Simulation summary

[DFT (PBE)] Sn3GeO8 [Immm]: volume per atom = 12 Å³ per atom
[DFT (PBE)] HgCd5Se6 [P3m1, no. 156] (remark: doubtful: it includes the strain energy of another functional's geometry): formation energy = -0.5 eV per atom
[DFT (PBE)] GeZrO4 [P2_1/m, no. 11], uniaxial [010] strain of +2%, laterally clamped: me* = 1.17 m0
[DFT (PBEsol)] AlIn2ScO6 [P-6m2, no. 187]: volume per atom = 12 Å³ per atom
[MACE-MPA-0+D3(BJ) (machine-learned potential)] zinc-blende mercuric selenide: volume per atom = 30 Å³ per atom; vs expt.: volume 27.98 Å³/atom (diffraction)
[DFT (PBEsol)] Cs6OBr4 [R-3c, no. 167]: lattice parameter a = 13.54 Å, c-axis lattice parameter = 17.19 Å, density ρ = 4.136 g/cm³, average nearest-neighbor distance = 3.117 Å
[DFT-LDA] ordered Sn0.75Ge0.75Si1.5N4 [P1, no. 1]: me* = 0.36 m0
[PET-OMat-S (machine-learned potential)] MoNi3Ge2Si2 [Pm]: formation energy = -0.2 eV per atom
[r2SCAN meta-GGA] Hf2ZrTiO8 [R3m], at 2 GPa: volume per atom = 10 Å³ per atom
[DFT (PBE)] GeSb2SeTe3, freestanding sheet, uniaxial Δa/a0 = -1%, with a the shortest lattice vector: average nearest-neighbor distance = 2.929 Å, thickness excluding van der Waals radii = 11.10 Å, shortest Se–neighbor distance in the first coordination shell = 2.674 Å, d_max from Se to its first coordination shell = 2.700 Å, in-plane transverse strain = 0.288 %
[r2SCAN+D3(BJ)] TaNbS3Se [P3m1]: density ρ = 6.163 g/cm³, average nearest-neighbor distance = 2.488 Å, lattice parameter a = 3.355 Å, c-axis lattice parameter = 12.41 Å, mean bond length between the Nb site and its 6 nearest neighbours = 2.525 Å
[DFT (PBE)] MgCdTe2 [P-4m2], -0.8% uniaxial strain along [001]: lattice parameter a = 4.665 Å, c-axis lattice parameter = 6.480 Å, density ρ = 4.614 g/cm³, average nearest-neighbor distance = 2.828 Å, shortest Te–neighbor distance in the first coordination shell = 2.816 Å, d_max from Te to its first coordination shell = 2.865 Å